Computed values

| Compound | Symmetry | System | Theory | Remark | Result | measured |
|---|---|---|---|---|---|---|
| Mo<sub>3</sub>Na<sub>2</sub>O<sub>10</sub> | C2/c, no. 15 | - | r²SCAN | - | heat of formation -2.14 eV atom⁻¹ | - |
| MoGaAl | I41/amd | (001) surface | RPBE | - | E<sub>ads</sub>(H) from RPBE -0.19 eV | - |
| Mn<sub>8</sub>Zn<sub>8</sub>Mg<sub>9</sub>O<sub>25</sub> | I4/mmm, no. 139 | - | r²SCAN | - | rigidity modulus 83 GPa; Young's modulus (Y) 215 GPa | - |
| MgAl2SiN4 | Pmn21 | (010) surface | r²SCAN | on (010), C next to Mg, H to Mg and N | E<sub>a</sub>(CH<sub>4</sub>(g) dissociative adsorption, r2SCAN) 0.30 eV; DFT-r2SCAN reaction barrier for CH<sub>4</sub> dissociation from the adsorbed molecular precursor 0.51 eV; CH<sub>4</sub> dissociation TS energy (r2SCAN) 0.30 eV | - |
| Zn<sub>3</sub>Fe<sub>3</sub>B | Pm, no. 6 | - | r²SCAN | - | computed E<sub>g</sub> 0.00 eV | - |
| massicot (PbO) | - | - | HSEsol | - | magnetic moment 0.00 μ_B/atom | - |
| Sc<sub>3</sub>SiB<sub>6</sub> | P2/m, no. 10 | - | r²SCAN | - | rigidity modulus 157 GPa; Young's modulus (Y) 362 GPa | - |
| MoTeSe | P-3m1, no. 164 | (0001) face | r2SCAN+rVV10 | - | ionisation energy 5.71 eV | - |
| Zn<sub>15</sub>Mg<sub>7</sub>YLiN<sub>16</sub> | P3m1, no. 156 | - | r2SCANh | - | heat of formation -0.41 eV atom⁻¹ | - |
| KMnSe2 | I-4m2 | - | r²SCAN | - | crystallographic density D<sub>x</sub> 3.92 g/cm^3; energy relative to competing phases 115 meV/atom; E<sub>coh</sub> per atom 3.26 eV atom⁻¹; density of states at the Fermi energy 0.40 per eV per atom | - |
| Pd<sub>2</sub>Co | I4/mmm, no. 139 | (001) face, slab: large | RPBE | - | E<sub>ads</sub>(O) from RPBE 1.74 eV | - |
| SnHf<sub>3</sub>O<sub>8</sub> | P2, no. 3 | gap: HSE06 | the Bethe-Salpeter equation (on r2SCAN's bands) | - | BSE binding energy of the lowest singlet exciton 0.621 eV; energy separation from S<sub>1</sub> to the first bright excitonic state 0.000 meV; splitting between the lowest singlet and the first non-dark singlet 0.000 meV; total oscillator strength per unit volume of the lowest-energy bright exciton 0.16 per nm³; first bright exciton's oscillator strength in its most strongly absorbed polarisation 0.5 per nm³; energy of the lowest singlet exciton relative to the lowest triplet 114.6 meV | - |
| In<sub>2</sub>La<sub>4</sub>NaN<sub>3</sub> | R-3m, no. 166 | - | r²SCAN | - | heat of formation -1.01 eV atom⁻¹ | - |
| Ga<sub>5</sub>Bi<sub>3</sub>O<sub>12</sub> | Ia-3d, no. 230 | - | HSE | - | computed E<sub>g</sub>^dir 4.56 eV | - |
| Hg<sub>2</sub>Au<sub>2</sub>Pd<sub>4</sub>Sb | Cmmm, no. 65 | - | r²SCAN | - | computed E<sub>g</sub> 0.00 eV | - |
| Sn<sub>2</sub>Ca<sub>3</sub>O<sub>7</sub> | Cmc2<sub>1</sub>, no. 36 | - | r2SCAN+rVV10 | - | rigidity modulus 71 GPa; Young's modulus (Y) 185 GPa | - |
| GeTe | Pnma, no. 62 | - | HSE | - | computed E<sub>g</sub>^dir 0.84 eV | - |
| LiTb6Mg22 | R3m | interstitial H | r²SCAN | 4f moments left out | E<sub>b</sub> of one added H atom 1.00 eV; volume change on inserting one H atom 0.3 Å³; net spin moment change of the simulation cell after inserting one hydrogen atom 0.00 Bohr magnetons | - |
| GdFeO3-type ZrBaS<sub>3</sub> | - | - | r2SCAN+rVV10 | - | rigidity modulus 36 GPa; Young's modulus (Y) 95 GPa | Young's modulus 84.2 GPa (single crystal, nanoindentation) |
| Mo<sub>3</sub>W<sub>3</sub>K<sub>4</sub>O<sub>20</sub> | P2<sub>1</sub>/m, no. 11 | - | r2SCAN+U+rVV10 | - | area-averaged γ of the equilibrium crystal shape (ECS) 0.38 J/m2; proportion of the equilibrium particle surface occupied by the dominant facet type 33 %; equilibrium crystal shape (ECS) flatness 1.3; elongation of the equilibrium morphology 1.75; equilibrium morphology sphericity 0.83; formation energy of a 5 nm nanoparticle -2.098 eV atom⁻¹ | - |
| Pt<sub>2</sub>La<sub>2</sub>O<sub>7</sub> | Fd-3m, no. 227 | - | GGA-PBEsol | - | bulk modulus 193 GPa | - |
| CuPd<sub>2</sub> | P-3m1, no. 164 | (0001) face | r²SCAN | - | surface energy per unit area 1.30 J/m2 | - |
| Ru<sub>8</sub>ThNd<sub>7</sub>O<sub>24</sub> | Pmm2, no. 25 | neutral missing O atom (v<sub>O</sub>) | r²SCAN | 4f moments left out | vacancy-induced Δμ<sub>tot</sub> -0.04 Bohr magnetons | - |
| Zr3ZnO | Cmcm | (150) surface | r²SCAN | - | surface energy per unit area 1.77 J/m2 | - |